| formula | symmetry | method | result | experiment |
|---|---|---|---|---|
| Ni$_{2}$Si (dinickel silicide) | Pnma | LAK | a-axis length 5.039 Å; unit cell dimension b 3.724 Å; c 7.081 Å | a = 4.99, b = 3.72, c = 7.06 Å (diffraction, on the paper's own axes) |
| BaTm2ZnO5 | Pnma | B3LYP | a-axis length 12.294 Å; unit cell dimension b 5.694 Å; c 7.074 Å | a = 12.258, b = 5.684, c = 7.01 Å (diffraction, on the paper's own axes) |
| beta-Ge3N4 | P63/m | MS2 | formation energy -0.14 eV/atom | Ge3N4 (phase not stated): formation enthalpy = -61.9 kJ/mol (298 K) |
| phenacite (beryllium silicate) | - | B3LYP | single-crystal elastic constant C33 396 GPa; single-crystal elastic constant C44 94.6 GPa; single-crystal elastic constant C66 98.5 GPa | C33 = 391 GPa, C44 = 91.4 GPa |